Calculated properties

Q: What does PBEsol give for rhombohedral TiW3 (R-3m)?
A: The volume is 15.6 Å³ per atom.

Q: What does PBE give for monoclinic CoGeNiSi (P2_1)?
A: The volume is 11.9 Å³ per atom.

Task: estimate the PBEsol result for L12 Pd3Fe (Pm-3m).
Answer: volume 14.0 Å³ per atom

Task: estimate the PBE+D3 result for tetragonal ordered Mg0.5Zn0.5Te (P-4m2).
Answer: volume 30.8 Å³ per atom

Q: What does PBE give for tetragonal ordered HfTa0.5Nb0.5C2 (P4/mmm)?
A: The volume is 11.8 Å³ per atom.

Task: estimate the LDA result for monoclinic Al4Co2Ti (Cm) ([001] axis strained uniaxially by -1.5%).
Answer: volume 12.7 Å³ per atom

Task: estimate the PBEsol result for W3MoO12 (Pmm2) (-3% uniaxial strain along [010]).
Answer: volume 13.8 Å³ per atom

Q: What does PBE give for cubic ordered Ba0.75Sr0.25O (Pm-3m)?
A: The volume is 20.6 Å³ per atom.

Q: What does PET-OMat-S (machine-learned potential) give for tetragonal ordered Ni3Ga0.5Al0.5 (P4/mmm) (-2% biaxial strain parallel to (001))?
A: The volume is 11.1 Å³ per atom.

When unstrained AgCaP (P-62m) is measured, the volume is 19.93 Å³/atom (diffraction).
Task: estimate the PBE result for hexagonal AgCaP (P-62m) ([0001] axis strained uniaxially by +1.5%).
Answer: volume 20.3 Å³ per atom

Q: What does MACE-MPA-0 (machine-learned potential) give for YSbO4 (I41/amd)?
A: The volume is 15.2 Å³ per atom.

Task: estimate the PBEsol result for tetragonal H6HgPb2 (I4/mmm).
Answer: volume 12.0 Å³ per atom

Q: What does LDA give for orthorhombic Ag4AlCu3 (Pmm2) (+2% biaxial strain parallel to (100))?
A: The volume is 14.5 Å³ per atom.

Q: What does MACE-MPA-0 (machine-learned potential) give for Bi2YAlO6 (P4/mmm)?
A: The volume is 13.8 Å³ per atom.

Q: What does PBE give for BeZnSeTe (P3m1) (-1.5% biaxial strain in the (0001) plane)?
A: The volume is 22.6 Å³ per atom.

Experimentally, BaGe3O9Sn (P-6c2) at ambient pressure has a volume of 15.04 Å³/atom (diffraction).
Q: What does rigid-ion Morse (force field) give for hexagonal BaGe3O9Sn (P-6c2) (under 16 GPa)?
A: The volume is 13.9 Å³ per atom.